{"compound": "Mg13Mn14O42", "space_group": "R-3", "method": "r2SCAN+U", "calculated Eg [eV]": 0.00}
{"compound": "HfSiO4", "space_group": "I41/amd", "experiment": "HfSiO4 (amorphous): band gap 6.0 eV", "method": "HSE06", "calculated Eg [eV]": 7.27}
{"compound": "LiMg7Hg7TcSe8S8", "space_group": "Pm", "method": "HSE06", "calculated Eg [eV]": 0.94}
{"compound": "Rb5Gd2Sc3O10", "space_group": "C2/m", "method": "r2SCAN+rVV10", "calculated Eg [eV]": 3.60}
{"compound": "BaY2F8", "space_group": "C2/m", "method": "HSE06", "calculated Eg [eV]": 9.54}
{"compound": "Tm2Hf2O7", "space_group": "Ama2", "method": "HSE06", "remark": "4f levels left out", "calculated Eg [eV]": 5.35}
{"compound": "HfNi2Pt", "space_group": "Cmcm", "method": "r2SCAN", "calculated Eg [eV]": 0.00}
{"compound": "NaBi3Ge5O14(SO4)", "space_group": "P1", "method": "r2SCANh", "calculated Eg [eV]": 4.47}
{"compound": "Mg4N2Te", "space_group": "Fd-3m", "method": "r2SCAN+rVV10", "calculated Eg [eV]": 2.77}
{"compound": "BiCu2SbS4", "space_group": "Cm", "method": "r2SCAN+rVV10", "calculated Eg [eV]": 0.76}
{"compound": "TiNbO3(PO4)", "space_group": "P1", "method": "r2SCAN", "calculated Eg [eV]": 2.55}
{"compound": "W3TeS5", "space_group": "C2/m", "method": "HSE06", "calculated Eg [eV]": 0.87}
{"compound": "Li4Ag5CuCd4In8Ga2S24", "space_group": "P-4", "method": "DD-r2SCANH with spin-orbit coupling", "calculated Eg [eV]": 1.08}
{"compound": "DyHoErYO6", "space_group": "Ibca", "method": "HSE06", "remark": "4f levels left out", "calculated Eg [eV]": 5.51}
{"compound": "Y2AuAlO5", "space_group": "P-6m2", "method": "evGW0", "calculated Eg [eV]": 4.64}
{"compound": "Ba4Pt2HfTiO12", "space_group": "P63mc", "method": "HSE06", "calculated Eg [eV]": 3.78}
{"compound": "GeSb", "space_group": "R3m", "method": "r2SCAN", "calculated Eg [eV]": 0.00}
{"compound": "beta-PbO", "experiment": "band gap 2.7 eV (orthorhombic, indirect)", "method": "DD-r2SCANH with spin-orbit coupling", "calculated Eg [eV]": 3.46}
{"compound": "B8 BaO", "experiment": "BaO (Fm-3m): band gap 3.95 eV", "method": "HSE06", "calculated Eg [eV]": 3.65}
{"compound": "Tl2Si4O9", "space_group": "P63/m", "method": "HSE06", "calculated Eg [eV]": 4.40}
{"compound": "In2Zr6N3S6", "space_group": "R-3", "method": "r2SCAN", "calculated Eg [eV]": 0.00}
{"compound": "PaO2(OH)·3H2O", "space_group": "P-1", "method": "HSE06", "calculated Eg [eV]": 4.81}
{"compound": "RbInO2", "space_group": "I-42d", "method": "r2SCAN", "calculated Eg [eV]": 2.25}
{"compound": "NaBiMo2O8", "space_group": "I-4", "method": "HSE06 with spin-orbit coupling", "calculated Eg [eV]": 3.20}
{"compound": "CoNi23Ga12Sb12", "space_group": "C2/m", "method": "r2SCAN+rVV10", "calculated Eg [eV]": 0.00}
{"compound": "K2CuSbSe4", "space_group": "I-4", "method": "HSE06", "calculated Eg [eV]": 1.57}
{"compound": "Ba6SrPtSn8O24", "space_group": "Amm2", "method": "r2SCANh", "calculated Eg [eV]": 1.65}
{"compound": "Ra3(AsO4)2", "space_group": "P-3", "method": "HSE06", "calculated Eg [eV]": 5.27}
{"compound": "HgGa2O4", "space_group": "Pnma", "method": "HSE06", "calculated Eg [eV]": 2.96}
{"compound": "Ti3CuSi3", "space_group": "Cmcm", "method": "r2SCAN", "calculated Eg [eV]": 0.00}
{"compound": "Mg3Te2I2", "space_group": "P-3m1", "method": "HSE06", "calculated Eg [eV]": 2.47}
{"compound": "AlVO4", "space_group": "C2/m", "method": "HSE06", "calculated Eg [eV]": 3.83}